First-principles data

formula & symmetry & system & theory & remark & result & experiment \\
\hline
MgAu$_2$In & Fm-3m & - & r2SCAN & - & density of states within about 0.2 eV of the Fermi level 0.254 states/eV per atom; mean Fermi velocity 14.10 10⁵ m/s & - \\
LaInOSe$_2$ & P4/nmm & - & PBE0 & - & calculated smallest direct gap 2.551 eV & - \\
WSeTe & - & sheet & LDA & doubtful & ionization potential 4.88 eV & - \\
cubic perovskite KCdF$_3$ & - & constrained to the RbCdF$_3$ lattice & PBEsol & - & onset of strong absorption (10 per μm) 5.042 eV; reflectance at 589 nm 4.676 %; refractive index at 589 nm 1.552; extinction coefficient at 589 nm 0.000; refractive index at 193 nm 1.663; extinction coefficient at 193 nm 0.556 & unstrained KCdF3 (Pnma): refractive index = 1.46 (at 589 nm) \\
Fe$_5$B$_2$Si & I4/mcm & - & r2SCAN & - & magnetic moment 1.41 μB/atom & saturation moment per atom = 1.133 μB (tetragonal Cr5B3 type, ceramic, 5 K, SQUID magnetometry) \\
PuOs$_2$Ge$_2$ & I4/mmm & - & optB86b-vdW & - & calculated band gap 0.00 eV & - \\
GaAl$_3$AsSb$_3$ & P3m1 & - & PET-OMAD-S (machine-learned potential) & without LO-TO splitting & highest zone-center phonon 344 cm-1 & - \\
Cu$_2$ScAlO$_4$ & R-3m & - & PBEsol & - & formation energy -2.23 eV/atom & - \\
Fe$_7$GaAl$_4$ & P-3m1 & - & HSE06 & - & density of states within about 0.4 eV of the Fermi level 0.290 states/eV per atom; spin polarisation near the Fermi level -35.64 %; largest spin moment on one atom 2.972 μB & - \\
NaLiV2Se3S & C2/m & -1.5% biaxial strain in the (001) plane & HSE06 & - & lattice constant a 27.88 Å; lattice constant b 3.311 Å; lattice constant c 5.862 Å; density 5.024 g/cm³; mean distance to the nearest neighbour 2.490 Å; shortest distance from V to its first shell of neighbours 2.372 Å & - \\
CuZnScSe$_3$ & Cm & - & r2SCAN & - & mean distance from the Sc site to its 4 nearest neighbours 2.583 Å & - \\
MnFe$_2$CoNi & Fmm2 & ε = +2% along [010], all other strain components zero & PET-OMat-S (machine-learned potential) & - & energy relative to the unstrained cell 3.909 meV/atom; uniaxial stress, positive in tension 5.504 GPa & - \\